Computed values

When rhombohedral CaBi$_2$HfO$_6$ [R3] is calculated with HSE06, the calculated min. direct gap is 4.489 eV.
We ran DD-r2SCANH on Li2AuInCl6 [R3] and found that its calculated min. direct gap is 4.720 eV.
When BeMg3SeTeS2 [Cm] (+0.8% uniaxial strain along [010]) is calculated with HSE06, the calculated min. direct gap is 3.464 eV.
When cubic LiTaRuSn [F-43m] is calculated with HSE06, the calculated min. direct gap is 2.047 eV.
We ran PBEsol on rhombohedral NaSr$_2$CsCl$_6$ [R3] (constrained to the NaSr$_2$TlCl$_6$ lattice) and found that its calculated min. direct gap is 5.157 eV.
We ran B1WC on Mg2Ga2Se3Te2 [P-3m1] and found that its calculated min. direct gap is 2.176 eV.
We ran OFR2 on orthorhombic AuP [Imma] (remark: doubtful: the gap is so narrow that the bands may be crossed or inverted) and found that its calculated min. direct gap is 0.104 eV.
When Mg2HgZn2Te5 [R3m] (at 0.5 GPa) is calculated with r2SCAN+SOC, the calculated min. direct gap is 0.832 eV.
When LiNbO3-type ZnGeO3 [R3c] (+2% uniaxial strain along [11-20]) is calculated with LDA, the calculated min. direct gap is 1.765 eV.
We ran HSE06 on trigonal Ba$_3$P$_2$O$_2$S$_6$ [P-3m1] and found that its calculated min. direct gap is 3.120 eV.
We ran M05 on triclinic Hg$_2$AsI$_2$ [P-1] and found that its calculated min. direct gap is 3.312 eV.
When monoclinic Ag$_2$ZnSiO$_4$ [Pc] (uniaxial [001] strain of +1%) is calculated with r2SCAN+D3(BJ)-ATM, the calculated min. direct gap is 1.168 eV.
We ran HSEsol+SOC on cubic Cs$_3$TeO$_4$F [P-43m] and found that its calculated min. direct gap is 4.957 eV.
When trigonal InGa$_2$AlAs$_4$ [P3m1] is calculated with PBE0, the calculated min. direct gap is 1.737 eV.
When tetragonal AgCd$_2$AlS$_4$ [I-42m] is calculated with DD-r2SCANH, the calculated min. direct gap is 3.034 eV.
We ran HISS+SOC on orthorhombic Ga$_5$PAs$_4$ [Imm2] (constrained to the In$_5$PAs$_4$ lattice) (remark: doubtful: the gap is so narrow that the bands may be crossed or inverted) and found that its calculated min. direct gap is 0.107 eV. In experiments on unstrained Ga5PAs4 (alloy, F-43m), the band gap is 1.62 eV (300 K).
We ran HSE06 on zincblende aluminum nitride and found that its calculated min. direct gap is 5.603 eV. Measurements on AlN (F-43m) find a smallest direct gap of 5.93 eV (film, spectroscopic ellipsometry).
When trigonal AlB$_2$P$_2$Sb [P3m1] is calculated with r2SCAN, the calculated min. direct gap is 0.778 eV.
When trirutile MgBi$_2$O$_6$ (uniaxial [001] strain of +3%) is calculated with HSE06, the calculated min. direct gap is 0.841 eV. Measurements on unstrained MgBi2O6 (P42/mnm) find an optical gap of 1.8 eV (diffuse reflectance).
We ran PBEsol0 on hexagonal zinc(II) sulfide [P6$_3$mc] ((0001)-plane biaxial strain: +2%) and found that its calculated min. direct gap is 3.669 eV. When unstrained ZnS (β, F-43m) is measured, the band gap is 3.66 eV.
When PbBiVO5 [P-1] (-1.5% uniaxial strain along [001]) is calculated with M06-SX, the calculated min. direct gap is 4.494 eV.
When monoclinic Zn$_3$PCl$_2$I [Pm] is calculated with r2SCAN, the calculated min. direct gap is 2.255 eV.
When GeSe [P3m1] is calculated with r2SCAN+rVV10, the calculated min. direct gap is 1.192 eV. Experimentally, GeSe (Pnma) has a smallest direct gap of 1.15 eV (single crystal, room-temperature absorption).
When Al5As4Sb [I-4m2] is calculated with HSEsol, the calculated min. direct gap is 1.764 eV.